First-principles data

compound  symmetry  theory  result  measured
Lu10Mn13C18 (lutetium manganese carbide)  #217  DFT-r2SCAN  volume 12.1 Å³/atom  -
AgI8Br  #5  r2SCAN+rVV10  volume 38.1 Å³/atom  -
Rb2MnSe2 (rubidium manganese selenide)  #72  r2SCAN+rVV10  volume 32.2 Å³/atom  volume = 33.13 Å³/atom (diffraction)
K3Na2LiTeO6  #9  r2SCANh  formation energy -1.68 eV/atom  -
NiFe5O8  Cm  r2SCAN+U  largest atomic moment 4.00 μB; magnetisation 1.07 T  -
intermetallic LaRhIn  #189  DFT-PBE  formation energy -0.72 eV/atom  -
B20 RuGe  -  DFT-HSE06  calculated band gap 0.61 eV  band gap = 0.15 eV (B20 cubic, ceramic, electrical resistivity)
intermetallic Ru3Ga2Al  #123  DFT-r2SCAN  volume 13.4 Å³/atom  -
CoNi2Ge3 (cobalt nickel germanide)  #194  DFT-r2SCAN  density 8.00 g/cm³; cohesive energy 4.43 eV/atom; states at Fermi level 0.51 per eV per atom  -
CaMn4Au3O12  Im-3  r2SCAN+U  density 8.12 g/cm³; energy above competing phases 37 meV/atom; states at Fermi level 0.12 per eV per atom  -
NiHPO4·4H2O  #1  r2SCAN+U+rVV10  density 2.78 g/cm³  -
Zr3Ir3Bi2Sb (zirconium iridium bismuth antimonide)  #44  r2SCAN+D4  formation energy -0.89 eV/atom  -